rhombohedral Pd₃Se₂ [R32]
functional: GGA-PBEsol
formation energy: -0.3 eV/atom

tetragonal Pd₃Zn [I4/mmm]
functional: OFR2
volume: 14 Å³/atom

orthorhombic Pd₃Ta [Pmmn]
functional: EAM (force field)
volume: 16 Å³/atom
experimental value: Pd3Ta (I4/mmm): volume 15.01 Å³/atom (diffraction)

D03 LaMg₃
functional: HISS
density of states within about 0.2 eV of the Fermi level: 0.384 states/eV per atom
mean Fermi velocity: 7.294 10⁵ m/s

tetragonal K₄RbCsTe₂H₂ [I4/mmm], -1.5% [110] uniaxial strain
functional: M08-SO
calculated smallest direct gap: 4.696 eV

cubic Y₃MgC [Pm3̄m], +1% [110] uniaxial strain
functional: HSE
density of states within about 0.2 eV of the Fermi level: 0.931 states/eV per atom
energy relative to the unstrained cell: 0.889 meV/atom
uniaxial stress, positive in tension: 1.115 GPa

Mg4Mn4Si3Ge [I4mm], +0.5% uniaxial strain along [110]
functional: r²SCAN
remark: not the ground state; doubtful: the cells may be in different spin or electronic states, so their differences needn't come from the stated change
mean transverse strain: 1.197 %

monoclinic TaLuSe₄ [P2/c]
functional: r²SCAN
hole mass (harmonic mean over directions): 0.338 m_e

tetragonal AsVO₄ [I4₁/amd]
functional: LDA
electron effective mass: 0.79 m_e

orthorhombic Al₃CoFe₅Si₃ [Imm2]
functional: r²SCAN
density: 6.540 g/cm³
mean distance to the nearest neighbour: 2.388 Å
lattice constant a: 3.920 Å
lattice constant b: 11.76 Å
lattice constant c: 5.548 Å
mean distance from Co to its 8 nearest neighbours: 2.418 Å

cubic Li₄PdYb [F4̄3m]
functional: r²SCAN
lowest optical phonon at the zone centre (negative if imaginary): -77.78 cm⁻¹

tetragonal Rb₂Mg₂PBi [P4mm]
functional: B3PW91
calculated smallest direct gap: 1.707 eV

monoclinic Sn₄Ag₄Ca₃Ba [C2]
functional: MACE-MPA-0 (machine-learned potential)
formation energy: -0.5 eV/atom

monoclinic Cd₂BaCs₂Se₄ [C2/m], +3.6% uniaxial deformation along [100], cell otherwise fixed
functional: GGA-PBEsol
lowest optical phonon at the zone centre (negative if imaginary): 32.36 cm⁻¹
mean electronic relative permittivity: 5.099
long-wavelength refractive index (mean over directions): 2.258

SrZnTeO5 [C2/c]
functional: GGA-PBEsol
volume: 14 Å³/atom

In5PAs2Sb2 [C2/m], +4.5% shear strain between [001] and [010]
functional: r²SCAN
mean distance to the nearest neighbour: 2.804 Å
shortest distance from Sb to its first shell of neighbours: 2.932 Å
longest distance from Sb to its first shell of neighbours: 3.222 Å

tetragonal InSc₂YN₄ [I4̄m2], -2.4% (001) biaxial strain
functional: EV93
calculated band gap: 0.9 eV

rhombohedral MoCdF₆ [R3̄], using the ZnMoF₆ cell parameters
functional: r²SCAN
remark: without LO-TO splitting
highest zone-center phonon: 636 cm-1

tetragonal Mg₂Rb₂AsSb [P4mm]
functional: r²SCAN
remark: doubtful
mean lattice thermal conductivity at 300 K: 2.442 W/(m K)
lattice thermal conductivity across the c axis at 300 K: 3.202 W/(m K)
lattice thermal conductivity along the c axis at 300 K: 0.921 W/(m K)
mean lattice thermal conductivity at 300 K with a single isotope of each element: 2.476 W/(m K)

cubic Zr₃HfCN₃ [Pm3̄m]
functional: GGA-PBEsol
lowest optical phonon at the zone centre (negative if imaginary): 168.2 cm⁻¹
electron-phonon coupling constant λ: 0.549
electrons' mean free path at 300 K: 7.207 nm

rhombohedral YLaS₂ [R3̄m]
functional: HSE
lowest optical phonon at the zone centre (negative if imaginary): 90.44 cm⁻¹

monoclinic Ag₄SrBa₃Se₆ [Cm], -1.5% (100) biaxial strain
functional: GGA-PBEsol
volume: 26 Å³/atom

monoclinic Ga₂InAlP₃As [Cm]
functional: r²SCAN
volume: 22 Å³/atom

monoclinic PdLiKO₂ [C2/m]
functional: GGA-PBEsol
remark: without LO-TO splitting
highest zone-center phonon: 574 cm-1